First-principles data

crystal	theory	a-axis length [angstrom]	density [g/cm³]	average distance from each atom to its closest neighbor [angstrom]	mean nearest-neighbour (NN) distance of aluminum for a coordination number of 8 [angstrom]	observed
CsCl-type AlRu	r2SCAN meta-GGA	2.983	8.013	2.583	2.583	a = 2.992 Å (diffraction), density = 7.95 g/cm³ (B2)